{"compound": "NbMoWSSe5", "space_group": "Cm", "method": "GFN1-xTB (tight binding)", "remark": "doubtful: the average over energy may be far from the value at the Fermi level itself, and can even change the other way", "density of states within about 0.2 eV of the Fermi level [states/eV per atom]": 0.658}
{"compound": "LaRuSn", "space_group": "P4/nmm", "method": "PBEsol+DMFT", "largest lasting moment of a d shell in the paramagnet [μB]": 0.075, "largest instantaneous moment of a d shell [μB]": 1.488, "mass enhancement of the quasiparticles": 1.074}
{"compound": "As4GeS8", "space_group": "F-43m", "system": "under an applied pressure of 4.5 GPa", "method": "PET-OMAD-S (machine-learned potential)", "volume [Å³ per atom]": 20.3}
{"compound": "GeO3Zr", "space_group": "R3m", "method": "rSCAN", "remark": "doubtful", "electron effective mass [electron masses]": 1.08}
{"compound": "C12H4Cl4S4", "space_group": "P21/c", "system": "at 4 GPa", "method": "HSE06+D3(BJ)", "calculated smallest direct gap [eV]": 3.253, "hole mass (harmonic mean over directions) [m_e]": 3.888}
{"compound": "Cd2Se5Sn2Zn", "space_group": "R3m", "method": "r2SCAN", "density of states within about 0.2 eV of the Fermi level [states/eV per atom]": 0.073}
{"compound": "Lu3NSi", "space_group": "Cmcm", "method": "r2SCAN", "remark": "doubtful: it includes the strain energy of another functional's geometry", "formation energy [eV per atom]": -1.13}
{"compound": "GaPd2", "space_group": "I4/mcm", "method": "mBEEF", "volume [Å³ per atom]": 14.8, "experiment": "GaPd2 (Pnma): volume = 14.43 Å³/atom (295 K, diffraction)"}
{"compound": "Ir5CoAl4", "space_group": "P4/mmm", "system": "at 20 GPa", "method": "LDA", "magnetic moment [μB per atom]": 0.25}
{"compound": "CdGe2O5", "space_group": "P-1", "method": "MACE-MPA-0+D3(BJ) (machine-learned potential)", "formation energy [eV per atom]": -1.74}
{"compound": "Ta2TiW8", "space_group": "C2/m", "method": "HSE06", "volume [Å³ per atom]": 16.1}
{"compound": "CdLi2Te2", "space_group": "P2_1/m", "system": "under an applied pressure of 1.5 GPa", "method": "evGW@r2SCAN", "calculated band gap [eV]": 2.14}